First-principles data

crystal & space group & case & measured & functional & remark & result \\
\hline
ZnSiSb$_{2}$ & Pna2$_{1}$ & - & - & DFT-PBEsol & - & m$_{h}$* (harmonic average over directions) 0.111 m_e \\
X2-scandium oxyorthosilicate & - & (001)-plane biaxial strain: +0.75% & - & rigid-ion Morse (force field) & - & energy relative to the unstrained structure 1.160 meV/atom; average in-plane stress (σ$_{xx}$ + σ$_{yy}$)/2 (tensile > 0) 2.025 GPa \\
thortveitite-type indium germanate & C2/m & applied [001]–[010] shear of +1.5% & - & HSE06+BSE & - & refractive index at λ = 589 nm from the Bethe–Salpeter equation 1.954 \\
AuVF$_{6}$ & R-3 & +1% [0001] uniaxial strain & - & DFT-r2SCAN & - & computed band gap E$_{g}$ 0.71 eV \\
Fe$_{3}$CoNi$_{4}$ & P4/mmm & using the Fe$_{3}$CoPt$_{4}$ cell parameters & - & DFT-PBEsol & - & D(E) averaged from about 0.2 eV below to about 0.2 eV above E$_{F}$ 1.020 states/eV per atom; spin polarisation near the Fermi level -64.08 %; largest local spin magnetic moment μ$_{spin}$ 2.883 μB \\
Pd$_{3}$Cu$_{3}$Ga$_{2}$ & Pmmm & - & - & r2SCAN+SOC & - & ΔH$_{f}$ -0.37 eV per atom \\
vanadium disulfide (VS$_{2}$) & P4$_{2}$/mnm & applied [001]–[110] shear of +3.38% & - & DFT (LDA) & - & D(E) averaged from about 0.2 eV below to about 0.2 eV above E$_{F}$ 0.869 states/eV per atom \\
SnZrSe$_{2}$Te$_{2}$ & C2/m & - & - & r2SCAN+D3(BJ) & doubtful: it relaxed to a cell whose proportions differ from the given one's by over 8%; without LO-TO splitting & highest optical phonon frequency at Γ 229 cm⁻¹ \\
Si5Ge6C & P3m1 & +1.5% uniaxial strain along [0001], other dimensions held & - & SOGGA11-X & doubtful & computed band gap E$_{g}$ 0.93 eV \\
Ti$_{4}$Ir$_{2}$Co$_{4}$NiPtAl$_{4}$ & I-42m & - & - & DFT-PBEsol & - & average volume per atom 13.0 Å^3/atom \\
MnP-type MoAs & Pnma & +2% biaxial strain in the (001) plane & - & DFT-r2SCAN & - & average volume per atom 16.6 Å^3/atom \\
SnCl$_{2}$F & I4/mmm & at 4 gigapascals & - & DFT-r2SCAN & - & CBM effective mass 0.26 m_e \\
MnAgCuAl & F-43m & (001)-plane biaxial strain: +2% & - & DFT-HSE06 & - & D(E) averaged from about 0.2 eV below to about 0.2 eV above E$_{F}$ 0.259 states/eV per atom; spin polarisation near the Fermi level -21.32 %; largest local spin magnetic moment μ$_{spin}$ 4.214 μB \\
V$_{3}$MoAl$_{2}$C$_{2}$ & P3m1 & - & - & RPA@PBEsol & doubtful: it includes the strain energy of another functional's geometry & ΔH$_{f}$ -0.46 eV per atom \\
LiNdSe$_{2}$ & R-3m & - & - & SevenNet-0 (machine-learned potential) & - & average volume per atom 25.1 Å^3/atom \\
Sc$_{2}$Ni$_{2}$Ge$_{3}$ & Cmcm & (001)-plane biaxial strain: -1.5% & - & PET-OMat-S (machine-learned potential) & - & energy relative to the unstrained structure 4.713 meV/atom; average in-plane stress (σ$_{xx}$ + σ$_{yy}$)/2 (tensile > 0) -3.212 GPa \\
SrTiV2O8 & P-3m1 & +3.6% biaxial strain in the (11-20) plane & - & DFT-PBEsol & - & CBM effective mass 1.03 m_e \\
La2Zr2O7 & C2/m & +3% biaxial strain in the (001) plane & unstrained La2Zr2O7 (Fd-3m): volume = 14.26 Å³/atom (diffraction) & DFT-PBEsol & - & average volume per atom 18.2 Å^3/atom \\
C$_{4}$H$_{12}$F$_{4}$O$_{2}$S$_{2}$Sn$_{2}$ & P-1 & at 3 gigapascals & C4H12F4O2S2Sn2 (P-1) at ambient pressure: volume = 11.90 Å³/atom (100 K, diffraction) & rVV10 & - & average volume per atom 10.1 Å^3/atom \\
TaAlF$_{5}$ & Immm & - & - & DFT (LDA) & doubtful: a missing or small moment may come from starting with too little spin, or none & D(E) averaged from about 0.2 eV below to about 0.2 eV above E$_{F}$ 1.502 states/eV per atom \\
MgCu$_{2}$SiSSe$_{3}$ & P1 & P1 atomic arrangement with 67% mixed pairs & - & DFT-PBEsol & - & configurational energy relative to the ordered Cm structure containing 67% unlike pairs 12.47 meV/atom \\
Pb$_{7}$S$_{6}$Se & R-3 & - & - & DFT-r2SCAN & - & unit-cell edge length a 11.23 Å; c lattice constant 10.40 Å; volumetric mass density 7.550 g/cm³; mean NN distance 2.973 Å \\
CdMnOS & Pmmn & parallel magnetic moments & - & DFT-PBEsol & - & average volume per atom 16.5 Å^3/atom \\
copper aluminate (CuAl$_{2}$O$_{4}$) & Fd-3m & at 3 gigapascals & - & DFT-PBEsol & - & D(E) averaged from about 0.4 eV below to about 0.4 eV above E$_{F}$ 0.483 states/eV per atom; spin polarisation near the Fermi level -68.97 %; largest local spin magnetic moment μ$_{spin}$ 0.637 μB \\
CsGdO2 & P63/mmc & - & - & DFT-r2SCAN & - & ΔH$_{f}$ -2.85 eV per atom \\
FeCoMn & Pnma & +2% [010] uniaxial strain & - & TM & - & D(E) averaged from about 0.4 eV below to about 0.4 eV above E$_{F}$ 1.292 states/eV per atom \\
YZr2N3 & I4/mmm & - & - & DFT-r2SCAN & - & average volume per atom 12.8 Å^3/atom \\
C10H8Br2F2Sb2Ni & P-1 & - & - & PBEsol+SOC & - & D(E) averaged from about 0.4 eV below to about 0.4 eV above E$_{F}$ 0.184 states/eV per atom; largest local spin magnetic moment μ$_{spin}$ 0.333 μB; maximum absolute site-resolved orbital moment m$_{orb}$ 0.039 μB \\
Hf$_{2}$Ni$_{3}$CuAl$_{2}$ & P3m1 & at 3 gigapascals & - & DFT-r2SCAN & - & unit-cell edge length a 4.058 Å; c lattice constant 7.906 Å; volumetric mass density 9.583 g/cm³; mean NN distance 2.475 Å; min. Al–1NN distance 2.400 Å; longest Al bond length in the first coordination shell 2.471 Å \\
GaSF & P3m1 & at 2 gigapascals & - & DFT (LDA) & - & average volume per atom 17.4 Å^3/atom \\
FeNi6Cu & P4/mmm & - & - & DFT-PBEsol & without LO-TO splitting & highest optical phonon frequency at Γ 298 cm⁻¹ \\
SrCoF$_{6}$ & R-3m & - & - & DFT-r2SCAN & - & average volume per atom 12.6 Å^3/atom \\